First-principles data

Formula & Theory & Lattice constant a [Å] & Lattice constant b [Å] & Lattice constant c [Å] & measured \\
\hline
marcasite-type RuAs2 & DFT (LDA) & 5.391 & 6.128 & 2.950 & a = 5.41, b = 6.17 Å (on the paper's own axes) \\